[DFT-HSE06] OsNi₆Cu [P4/mmm, #123]: calculated band-gap energy = 0.00 eV
[r2SCAN+D3(BJ)] TiZr₂S₅Se [Cm, #8], ε_biax = -2.25% in the (001) plane, all other strains zero: calculated band-gap energy = 0.48 eV
[AM05] MnCu₄Hg₅ [P4/mmm, #123]: calculated band-gap energy = 0.00 eV
[r2SCAN0] Cu₂Sc₂Se₂TeS [P1, #1], fixed Cu₂Al₂Se₂TeS cell: calculated band-gap energy = 2.47 eV
[r2SCAN-L] CaNi₂Pd₂Al₆ [Amm2, #38], fixed CaNi₂Pd₂Ga₆ cell: calculated band-gap energy = 0.00 eV
[DFT (LDA)] M-YTaO₄: calculated band-gap energy = 3.89 eV; vs lab value: optical gap = 5.0 eV (single crystal, absorption edge from Tauc plots of polarized transmittance)
[DFT-HSE06] NbCu₃Al₂ [P6₃/mmc, #194]: calculated band-gap energy = 0.00 eV
[DFT-HSE06] MgZnPb₄Sn₂Se₄S₄ [Pm, #6], at 8 GPa: calculated band-gap energy = 0.00 eV
[DFT-HSE06] CdZn2HgS4 [I-4], on the lattice of CdZn2HgSe4: calculated band-gap energy = 1.65 eV
[DFT (LDA)] Sn6SiGe3 [Imm2], at 1 GPa: calculated band-gap energy = 0.00 eV
[DFT-PBEsol] TiSnS2Te2 [P-3m1]: calculated band-gap energy = 0.00 eV
[GW (G₀W₀@PBE)] ordered Al₀.₅Ga₀.₅N [P3m1, #156], +2.4% strain applied along the [0001] axis: calculated band-gap energy = 4.03 eV
[DFT-PBEsol] MnRh5 [Cmmm]: calculated band-gap energy = 0.00 eV
[DFT-PBEsol] Ba₂SbTaO₆ [C2/m, #12]: calculated band-gap energy = 1.57 eV
[MS-B86bl] BaCaScTiO6 [F-43m], on the lattice of BaSrScTiO6: calculated band-gap energy = 0.00 eV
[HSE06+D3(BJ)] C₂N₂S [Pbca, #61], +1% biaxial strain parallel to (100): calculated band-gap energy = 4.97 eV
[DFT-HSE06] Au₆Si [R3̄, #148]: calculated band-gap energy = 0.00 eV
[DFT-HSE06] HfMoZr₄N₆ [Pm, #6], -1.2% strain applied along the [001] axis: calculated band-gap energy = 0.00 eV
[GLLB-SC] C6H6N2O4S [Cc]: calculated band-gap energy = 4.07 eV
[DFT-HSE06] Cs2KAg3O6 [C2/m]: calculated band-gap energy = 2.21 eV
[DFT-HSE06] LaCuF₆ [R3̄m, #166]: calculated band-gap energy = 3.23 eV
[TASK] CaCoNiSi₂ [Imma, #74]: calculated band-gap energy = 0.00 eV
[DFT-HSE06] FePdCu₂ [I4̄m2, #119], parallel spin alignment: calculated band-gap energy = 0.00 eV
[r2SCAN+D4] C₂H₆N₁₀S₂ [P1̄, #2], ε_biax = +1% in the (001) plane, all other strains zero: calculated band-gap energy = 2.57 eV